First-principles data

MnPbTeO6 [P312] / HSE06 (remark: not the ground state) / theoretical largest spacing between adjacent energy levels near the Fermi level: 2.385 eV / theoretical E_gap (HOMO-LUMO): 2.385 eV / maximum atom-resolved spin moment: 2.750 μ_B
monoclinic Al₂MgGeN₄ [Pm], O substitutional on N (O(N)) (next to 1 Al, 1 Ge and 2 Mg), 1 out of 16 / HSE06 / theoretical largest spacing between adjacent energy levels near the Fermi level: 3.352 eV / theoretical E_gap (HOMO-LUMO): 0.000 eV
monoclinic CrCaF₅ [C2/c], Y substitutional on Ca (Y(Ca)), 1 out of 4 / DD-RSH-CAM / theoretical largest spacing between adjacent energy levels near the Fermi level: 5.412 eV / theoretical E_gap (HOMO-LUMO): 2.215 eV / net spin magnetisation per cell: 13 μ_B / maximum atom-resolved spin moment: 3.004 μ_B
orthorhombic Hg₃Cd₅Se₂Te₆ [Pmm2], P substitutional on Te (P(Te)) (site 2 of 4), 1 out of 12 / HSE06 / theoretical largest spacing between adjacent energy levels near the Fermi level: 0.594 eV / theoretical E_gap (HOMO-LUMO): 0.000 eV
CuC2N3 [Cmcm], Sc substituting for Cu, 1 in 6 / rev-vdW-DF2 / theoretical largest spacing between adjacent energy levels near the Fermi level: 0.828 eV / theoretical E_gap (HOMO-LUMO): 0.000 eV
triclinic AsNbO₄ [P1̄], neutral Cu interstitial (Cuᵢ), 36-atom supercell / r2SCAN+D3(BJ) (remark: doubtful) / theoretical largest spacing between adjacent energy levels near the Fermi level: 2.129 eV
CuBS2 [I-42d], Sb substituting for B, 1 in 8 / HSE06 / theoretical largest spacing between adjacent energy levels near the Fermi level: 1.561 eV / theoretical E_gap (HOMO-LUMO): 1.561 eV; vs experimental value: CuBS2 (I-42d): optical gap = 3.61 eV (at an unstated temperature, by diffuse reflectance, on a powder)
tetragonal ordered Cd₀.₅Zn₀.₅S [P4̄m2], neutral O interstitial (Oᵢ), 32-atom supercell / r2SCAN / theoretical largest spacing between adjacent energy levels near the Fermi level: 1.678 eV / theoretical E_gap (HOMO-LUMO): 1.678 eV
monoclinic SnCaK₂O₄ [P2/m], neutral K vacancy defect (Vac(K)) (site 2 of 2), 32-atom supercell / HSE06 / theoretical largest spacing between adjacent energy levels near the Fermi level: 3.248 eV / theoretical E_gap (HOMO-LUMO): 0.256 eV / net spin magnetisation per cell: 1 μ_B / maximum atom-resolved spin moment: 0.174 μ_B
Mo2Se3Te [R3m], neutral Te vacancy, 24-atom cell / M06-2X / theoretical largest spacing between adjacent energy levels near the Fermi level: 3.098 eV / theoretical E_gap (HOMO-LUMO): 3.098 eV; vs experimental value: Mo2Se3Te (alloy, P63/mmc): optical gap = 1.42 eV (1 layer, photoluminescence peak)
NaAgMnTe2 [P3m1] / PBEsol (remark: not the ground state) / theoretical largest spacing between adjacent energy levels near the Fermi level: 0.297 eV / theoretical E_gap (HOMO-LUMO): 0.297 eV
monoclinic Sn₂Zn₂P₃Sb [C2], Bi substitutional on Sb (Bi(Sb)), 1 out of 4 / HSEsol / theoretical largest spacing between adjacent energy levels near the Fermi level: 0.996 eV / theoretical E_gap (HOMO-LUMO): 0.996 eV
KNiIrCl6 [P312] / HSE06 / theoretical largest spacing between adjacent energy levels near the Fermi level: 3.560 eV / theoretical E_gap (HOMO-LUMO): 3.560 eV / maximum atom-resolved spin moment: 1.663 μ_B
rhombohedral GeBi₂Te₄ [R3̄m] / HISS / theoretical largest spacing between adjacent energy levels near the Fermi level: 1.147 eV / theoretical E_gap (HOMO-LUMO): 1.147 eV; vs experimental value: band gap = 0.23 eV
orthorhombic AlZn₂NO₂ [Cmc2₁] / SCAN+rVV10 / theoretical largest spacing between adjacent energy levels near the Fermi level: 2.230 eV / theoretical E_gap (HOMO-LUMO): 2.230 eV
orthorhombic Al₄InP₄As [Imm2], neutral In antisite on the Al site (In(Al)) (site 3 of 4), 30-atom supercell / HSE06 / theoretical largest spacing between adjacent energy levels near the Fermi level: 2.005 eV / theoretical E_gap (HOMO-LUMO): 2.005 eV
monoclinic Ga₇InP₂As₆ [Cm] / r2SCAN+D3(BJ)-ATM+SOC / theoretical largest spacing between adjacent energy levels near the Fermi level: 0.695 eV / theoretical E_gap (HOMO-LUMO): 0.695 eV
orthorhombic ordered Cs₀.₆Li₀.₄Br [Imm2] / HISS / theoretical largest spacing between adjacent energy levels near the Fermi level: 5.955 eV / theoretical E_gap (HOMO-LUMO): 5.955 eV
monoclinic Al₃GaB₂P₆ [C2], neutral Al vacancy defect (Vac(Al)) (site 1 of 3), 36-atom supercell / HSE06 / theoretical largest spacing between adjacent energy levels near the Fermi level: 0.491 eV / theoretical E_gap (HOMO-LUMO): 0.000 eV
monoclinic Zn₂MgO₃ [P2₁/m], Li substitutional on Zn (Li(Zn)) (site 2 of 2), 1 out of 8 / HSE06 / theoretical largest spacing between adjacent energy levels near the Fermi level: 3.643 eV / theoretical E_gap (HOMO-LUMO): 0.000 eV / net spin magnetisation per cell: 1 μ_B / maximum atom-resolved spin moment: 0.194 μ_B; vs experimental value: Zn2MgO3 (alloy, P63mc): band gap = 3.99 eV (film, optical transmission)
monoclinic VO₃ [C2/m], F substitutional on O (F(O)) (site 4 of 6), 1 out of 24 / B1WC / theoretical largest spacing between adjacent energy levels near the Fermi level: 1.538 eV / theoretical E_gap (HOMO-LUMO): 0.788 eV / net spin magnetisation per cell: 5 μ_B / maximum atom-resolved spin moment: 0.822 μ_B
trigonal Zr₂Hf₂S₇Se [P3m1], Br substitutional on S (Br(S)) (site 1 of 7), 1 out of 28 / HSE06+D3(BJ) (remark: doubtful) / theoretical largest spacing between adjacent energy levels near the Fermi level: 0.743 eV / net spin magnetisation per cell: 0.500 μ_B / maximum atom-resolved spin moment: 0.062 μ_B
AgCoF4 [Cmmm], Ir substituting for Co, 1 in 4 / MS-B86bl (remark: not the ground state) / theoretical largest spacing between adjacent energy levels near the Fermi level: 0.610 eV / theoretical E_gap (HOMO-LUMO): 0.000 eV
tetragonal PbCs₂Cl₂At₂ [I4/mmm], neutral H interstitial (Hᵢ), 35-atom supercell / LDA / theoretical largest spacing between adjacent energy levels near the Fermi level: 1.367 eV / theoretical E_gap (HOMO-LUMO): 1.367 eV